{"compound": "La2Pd5P2", "space_group": "#123", "system": "neutral carbon interstitial defect (C_i), 36-atom cell, from the pure elements", "method": "DFT (PBEsol)", "formation energy [eV]": 1.89}
{"compound": "TiTaV2Ge2", "space_group": "#99", "system": "substitutional zirconium on the tantalum site (Zr_Ta), 1 in 4", "method": "HSE06 hybrid DFT", "density of states within about 0.4 eV of the Fermi level [states/eV per atom]": 0.328}
{"compound": "Hf5Bi4", "space_group": "#87", "system": "neutral hafnium-site vacancy (VHf) (13-fold site), 27-atom cell, Bi-rich", "method": "rMS-RPBEl", "remark": "doubtful: it includes the strain energy of another functional's geometry", "formation energy [eV]": 1.32}
{"compound": "InGaS3", "space_group": "#169", "method": "DFT (PBEsol)", "calculated widest gap near the Fermi level [eV]": 2.102, "calculated gap between filled and empty levels [eV]": 2.102, "measured": "band gap 2.73 eV (imaging spectroscopic ellipsometry)"}
{"compound": "Rh6Al2B", "space_group": "#225", "method": "r2SCAN meta-GGA", "volume [Å³ per atom]": 13.2}
{"compound": "Zr5AlSb3", "space_group": "P63/mcm", "system": "neutral Zr-on-Al antisite, 36-atom cell, from the pure elements", "method": "r²SCAN+SOC", "remark": "doubtful: it includes the strain energy of another functional's geometry", "formation energy [eV]": 2.59}
{"compound": "Sr5CaO6", "space_group": "C2/m", "method": "HSE06 hybrid DFT", "lattice constant a [Å]": 6.245, "lattice constant b [Å]": 10.82, "lattice constant c [Å]": 6.240, "density [g/cm³]": 4.798, "mean distance to the nearest neighbour [Å]": 2.509, "β of the conventional cell [°]": 109.5}
{"compound": "Sc2CoNiGa10", "space_group": "#123", "system": "neutral gallium-site vacancy (VGa) (next to 7 Ga, 2 Ni and 2 Sc), 28-atom cell", "method": "r²SCAN+SOC", "density of states within about 0.4 eV of the Fermi level [states/eV per atom]": 0.310}
{"compound": "Nb2Ni", "space_group": "I4/mcm", "system": "Mo substituting for Nb, 1 in 16", "method": "r2SCAN meta-GGA", "substitution energy [eV]": 0.36}
{"compound": "V11Co (001) surface", "space_group": "#71", "system": "6.1 Å film", "method": "r2SCAN meta-GGA", "surface energy [J/m²]": 3.00}
{"compound": "RuNiCu2 (11-20) surface", "space_group": "#160", "system": "7.7 Å film", "method": "DFT (PBEsol)", "work function [eV]": 4.55}
{"compound": "Zr3Te", "space_group": "#123", "method": "v2-sregTM", "density of states within about 0.4 eV of the Fermi level [states/eV per atom]": 0.909}
{"compound": "MnRhSi", "space_group": "#62", "method": "DFT (PBEsol)", "lattice constant a [Å]": 5.850, "lattice constant b [Å]": 3.775, "lattice constant c [Å]": 7.177}
{"compound": "LiAgBi2Se4", "space_group": "#10", "system": "neutral silver on the bismuth site (AgBi) (site 1 of 2), 32-atom cell, from the pure elements", "method": "r²SCAN+SOC", "remark": "doubtful: it includes the strain energy of another functional's geometry", "formation energy [eV]": 1.10}
{"compound": "ErPd2Si2", "space_group": "#139", "method": "r2SCAN meta-GGA", "density of states within about 0.2 eV of the Fermi level [states/eV per atom]": 0.769, "spin polarisation near the Fermi level [%]": -38.44, "largest spin moment on one atom [μB]": 2.879, "measured": "ordered moment 8.2 μB (for Er, 166Er Mössbauer hyperfine field)"}
{"compound": "Ba4Mo2S7O", "space_group": "#12", "method": "SOGGA", "calculated band gap [eV]": 0.00}